{"formula": "CaMn4O8", "sg": "C2/m, monoclinic", "xc": "r²SCAN+U", "remark": "the magnetic order is undecided", "largest atomic moment [μB]": 3.35, "magnetisation [T]": 0.96, "lead of parallel spins over the best other order [meV per magnetic atom]": 0.1}
{"formula": "KGdCuI5", "sg": "C2/c, monoclinic", "xc": "DFT (r2SCAN)", "largest atomic moment [μB]": 7.00, "magnetisation [T]": 0.24, "lead of parallel spins over the best other order [meV per magnetic atom]": 0.0}
{"formula": "Fe2TiCl6", "sg": "C2/m, monoclinic", "xc": "r²SCAN+U+rVV10", "largest atomic moment [μB]": 3.61, "magnetisation [T]": 0.00, "lead of parallel spins over the best other order [meV per magnetic atom]": -14}
{"formula": "Gd2Pd2Tl", "sg": "P4/mbm, tetragonal", "xc": "DFT (r2SCAN)", "largest atomic moment [μB]": 7.07, "magnetisation [T]": 0.00, "size of the spin polarisation at Fermi level [%]": 0.0, "lead of parallel spins over the best other order [meV per magnetic atom]": -7.4}
{"formula": "Cr2Ta4O13", "sg": "C2/m", "xc": "r²SCAN+U", "largest atomic moment [μB]": 2.37, "magnetisation [T]": 0.00, "lead of parallel spins over the best other order [meV per magnetic atom]": -1}
{"formula": "EuRe2Os2B4", "sg": "P-4, tetragonal", "xc": "DFT (r2SCAN)", "largest atomic moment [μB]": 6.62, "magnetisation [T]": 0.70, "size of the spin polarisation at Fermi level [%]": 23, "lead of parallel spins over the best other order [meV per magnetic atom]": 2}
{"formula": "Na3Cu4O8", "sg": "P-1, triclinic", "xc": "DFT (r2SCAN)", "largest atomic moment [μB]": 0.09, "magnetisation [T]": 0.06, "size of the spin polarisation at Fermi level [%]": 97, "lead of parallel spins over the best other order [meV per magnetic atom]": 11}
{"formula": "PdTcCl6", "sg": "P-1, triclinic", "xc": "r²SCAN+rVV10", "largest atomic moment [μB]": 1.84, "magnetisation [T]": 0.00, "lead of parallel spins over the best other order [meV per magnetic atom]": -19.9}
{"formula": "Co12P7", "sg": "P-6, hexagonal", "xc": "DFT (r2SCAN)", "largest atomic moment [μB]": 1.11, "magnetisation [T]": 0.00, "size of the spin polarisation at Fermi level [%]": 0.0, "lead of parallel spins over the best other order [meV per magnetic atom]": -11}
{"formula": "Li3Mn2Cr3Se8", "sg": "P-3m1, trigonal", "xc": "r²SCAN+rVV10", "largest atomic moment [μB]": 4.31, "magnetisation [T]": 0.36, "lead of parallel spins over the best other order [meV per magnetic atom]": -46}
{"formula": "BiCu2F7", "sg": "C2/c, monoclinic", "xc": "DFT (r2SCAN)", "largest atomic moment [μB]": 0.76, "magnetisation [T]": 0.00, "lead of parallel spins over the best other order [meV per magnetic atom]": -13.7}
{"formula": "Rb2NaMoF6", "sg": "P4/mmm, tetragonal", "xc": "r²SCAN+U", "largest atomic moment [μB]": 1.70, "magnetisation [T]": 0.00, "lead of parallel spins over the best other order [meV per magnetic atom]": -17}
{"formula": "VP4", "sg": "C2/c", "xc": "r²SCAN+rVV10", "largest atomic moment [μB]": 1.55, "magnetisation [T]": 0.00, "lead of parallel spins over the best other order [meV per magnetic atom]": -122}
{"formula": "MnPdAu2", "sg": "I4/mmm, tetragonal", "xc": "DFT-PBE", "largest atomic moment [μB]": 4.05, "magnetisation [T]": 0.78, "size of the spin polarisation at Fermi level [%]": 7, "lead of parallel spins over the best other order [meV per magnetic atom]": 51}
{"formula": "SrCo2AlO6", "sg": "C2/m, monoclinic", "xc": "DFT (r2SCAN)", "largest atomic moment [μB]": 0.80, "magnetisation [T]": 0.10, "lead of parallel spins over the best other order [meV per magnetic atom]": 16}
{"formula": "FeSbAs", "sg": "P2/m, monoclinic", "xc": "DFT (r2SCAN)", "largest atomic moment [μB]": 2.12, "magnetisation [T]": 0.09, "size of the spin polarisation at Fermi level [%]": 29, "lead of parallel spins over the best other order [meV per magnetic atom]": -18}
{"formula": "LiMnF4", "sg": "P2_1/c, monoclinic", "xc": "DFT-PBE", "largest atomic moment [μB]": 3.12, "magnetisation [T]": 0.00, "lead of parallel spins over the best other order [meV per magnetic atom]": -6}
{"formula": "SrFeSi", "sg": "P4/nmm, tetragonal", "xc": "r²SCAN+rVV10", "largest atomic moment [μB]": 2.66, "magnetisation [T]": 0.00, "size of the spin polarisation at Fermi level [%]": 0.0, "lead of parallel spins over the best other order [meV per magnetic atom]": -67}
{"formula": "Gd2IrGe", "sg": "Amm2, orthorhombic", "xc": "DFT (r2SCAN)", "largest atomic moment [μB]": 7.10, "magnetisation [T]": 0.01, "size of the spin polarisation at Fermi level [%]": 12, "lead of parallel spins over the best other order [meV per magnetic atom]": -8}
{"formula": "LaCoRuAs2", "sg": "Cccm, orthorhombic", "xc": "DFT (r2SCAN)", "largest atomic moment [μB]": 0.87, "magnetisation [T]": 0.00, "size of the spin polarisation at Fermi level [%]": 0.0, "lead of parallel spins over the best other order [meV per magnetic atom]": -2}
{"formula": "NiVF4", "sg": "I-4m2, tetragonal", "xc": "r²SCAN+U", "largest atomic moment [μB]": 2.26, "magnetisation [T]": 0.00, "lead of parallel spins over the best other order [meV per magnetic atom]": -15}
{"formula": "Li5Co2F12", "sg": "P312", "xc": "r²SCAN+U", "remark": "the magnetic order is undecided", "largest atomic moment [μB]": 3.15}
{"formula": "VMnB4", "sg": "P-6m2, hexagonal", "xc": "DFT (r2SCAN)", "largest atomic moment [μB]": 0.61, "magnetisation [T]": 0.00, "size of the spin polarisation at Fermi level [%]": 0.0, "lead of parallel spins over the best other order [meV per magnetic atom]": -9}
{"formula": "HgReCl6", "sg": "R3", "xc": "r²SCAN+rVV10", "largest atomic moment [μB]": 1.74, "magnetisation [T]": 0.00, "lead of parallel spins over the best other order [meV per magnetic atom]": -41}
{"formula": "CsV2O5", "sg": "P4/n, tetragonal", "xc": "r²SCAN+U", "remark": "the magnetic order is undecided", "largest atomic moment [μB]": 0.66, "magnetisation [T]": 0.00, "lead of parallel spins over the best other order [meV per magnetic atom]": 0.0}
{"formula": "SrFeScO4", "sg": "P-1, triclinic", "xc": "r²SCAN+U+rVV10", "largest atomic moment [μB]": 3.92, "magnetisation [T]": 0.00, "lead of parallel spins over the best other order [meV per magnetic atom]": -2}
{"formula": "CaN", "sg": "C2/m, monoclinic", "xc": "DFT (r2SCAN)", "largest atomic moment [μB]": 0.25, "magnetisation [T]": 0.00, "lead of parallel spins over the best other order [meV per magnetic atom]": -76}
{"formula": "LiNiAsO4", "sg": "Imma, orthorhombic", "xc": "r²SCAN+U", "largest atomic moment [μB]": 1.70, "magnetisation [T]": 0.00, "lead of parallel spins over the best other order [meV per magnetic atom]": -11}
{"formula": "Th2Co7", "sg": "R-3m, rhombohedral", "xc": "DFT (r2SCAN)", "largest atomic moment [μB]": 1.67, "magnetisation [T]": 0.73, "size of the spin polarisation at Fermi level [%]": 62, "lead of parallel spins over the best other order [meV per magnetic atom]": 7}
{"formula": "GdPt", "sg": "I41/amd", "xc": "DFT (r2SCAN)", "largest atomic moment [μB]": 7.13, "magnetisation [T]": 1.91, "size of the spin polarisation at Fermi level [%]": 31, "lead of parallel spins over the best other order [meV per magnetic atom]": 18, "experiment": "GdPt (Pnma): saturation moment per atom 3.35 μB (polycrystal, 4.2 K, spontaneous magnetization)"}
{"formula": "Fe2ScS4", "sg": "C2/m", "xc": "DFT-PBE", "largest atomic moment [μB]": 2.79, "magnetisation [T]": 0.00, "size of the spin polarisation at Fermi level [%]": 0.0, "lead of parallel spins over the best other order [meV per magnetic atom]": -380}
{"formula": "MnCo", "sg": "Pm-3m, cubic", "xc": "DFT (r2SCAN)", "largest atomic moment [μB]": 3.02, "size of the spin polarisation at Fermi level [%]": 85}